Calculations on CoNi7Ge4Si4 (Pm) (+1% biaxial strain in the (010) plane) with DFT-r2SCAN yield a volume of 12.6 Å^3/atom. Calculations on zinc zirconium titanium oxide (Zn2ZrTiO6) (C2/m) (-2% biaxial strain in the (001) plane) with DFT-PBE yield a volume of 12.5 Å^3/atom. With DFT-PBE, we obtain for ZrAlPbLaO6 (F-43m) a volume of 12.7 Å^3/atom. Calculations on AlGaBN3 (C222_1) with MACE-MPA-0 (machine-learned potential) yield a volume of 9.1 Å^3/atom. Calculations on γ-CuCl with PBEsol+D3(BJ) yield a volume of 18.0 Å^3/atom. When it is measured, the volume is 19.90 Å³/atom (diffraction). With PBE+D3(BJ), we obtain for V2SSe3 (P3m1) a volume of 18.1 Å^3/atom. With r2SCAN+rVV10, we obtain for WSTe (R3m) a volume of 21.3 Å^3/atom. Calculations on CsCl-type CsBr (Pm-3m) with vdW-DF-C09 yield a volume of 36.0 Å^3/atom. With DFT-PBE, we obtain for RuTl2 (I41/amd) a volume of 25.4 Å^3/atom. Calculations on titanium oxide (TiO2) (P6_222) with rigid-ion Morse (force field) yield a volume of 19.2 Å^3/atom. Experiment gives TiO2 (P42/mnm) a volume of 10.38 Å³/atom (diffraction). With SCAN, we obtain for Ti (Fm-3m) a volume of 17.3 Å^3/atom. When Ti (P63/mmc) is measured, the volume is 17.64 Å³/atom (diffraction). With DFT-PBE, we obtain for the Li-Zn-Sn compound Li3ZnSn (R3m) (+1.2% uniaxial strain along [0001]) a volume of 17.2 Å^3/atom. Calculations on Ba3ZrNbSnO9 (Amm2) with SevenNet-l3i5 (machine-learned potential) yield a volume of 14.9 Å^3/atom. Calculations on vanadium tantalum niobium carbide (VTaNbC3) (P-3m1) (P-3m1 order with 0% unlike pairs) with DFT-r2SCAN yield a volume of 10.5 Å^3/atom. With DFT-PBE, we obtain for vanadium hydride (V2H) (C222) (-2.4% biaxial strain in the (100) plane) a volume of 9.6 Å^3/atom. Calculations on Nb7HfC2N6 (Pmm2) (-3.6% biaxial strain in the (100) plane) with PET-OMat-S (machine-learned potential) yield a volume of 10.6 Å^3/atom.